We ran DFT (PBE) on GaMgLi (space group #189) and found that its volume is 18 Å3/atom.
When famatinite Cu₃SbS₄ (space group #121) is calculated with r²SCAN+rVV10, the volume is 19 Å3/atom. As measured, it has a volume of 19.55 Å³/atom (diffraction).